DFT results

We ran SevenNet-0 (machine-learned potential) on C11b MoGe2 and found that its cell volume per atom is 15.4 A^3/atom. As measured, MoGe2 (Pnma) has a volume of 15.65 Å³/atom (diffraction). We ran Stillinger-Weber (force field) on Cd8SeTe7 (space group P-4m2) and found that its cell volume per atom is 33.1 A^3/atom. We ran PET-OMAD-S (machine-learned potential) on BeCdSn2Bi4 (space group I-4) and found that its cell volume per atom is 33.6 A^3/atom. When Ruddlesden-Popper Sr2TiO4 (space group I4/mmm) is calculated with PET-OMat-S (machine-learned potential), the cell volume per atom is 13.9 A^3/atom. In experiments on it, the volume is 13.58 Å³/atom (diffraction). We ran DFT (PBEsol) on the tin silicide SnSi5 (space group I-4m2) and found that its cell volume per atom is 22.1 A^3/atom. We ran MS1 on KO2Cl (space group Cmcm) and found that its cell volume per atom is 18.8 A^3/atom. When it is measured, the volume is 18.07 Å³/atom (293 K, diffraction). We ran DFT (PBEsol) on SrCaMgAsSb (space group Cmc21) and found that its cell volume per atom is 28.7 A^3/atom. When the niobium molybdenum carbide NbMo2C2 (space group R-3m) is calculated with DFT (PBEsol), the cell volume per atom is 11.8 A^3/atom. We ran PET-MAD-S 1.6+D3(BJ) (machine-learned potential) on Fr2AgAsCl6 (space group Fm-3m) (-2.4% isotropic strain within the (001) plane) and found that its cell volume per atom is 26.9 A^3/atom. We ran HSE06 hybrid DFT on the Nb-Mo-Ru compound Nb3MoRu2 (space group Cmmm) (+1.5% isotropic strain within the (001) plane) and found that its cell volume per atom is 16.1 A^3/atom. When Sn5SSe3Te (space group R3m) is calculated with r2SCAN meta-GGA, the cell volume per atom is 28.2 A^3/atom. When HfTiSi2 (space group Amm2) is calculated with r2SCAN meta-GGA, the cell volume per atom is 15.9 A^3/atom.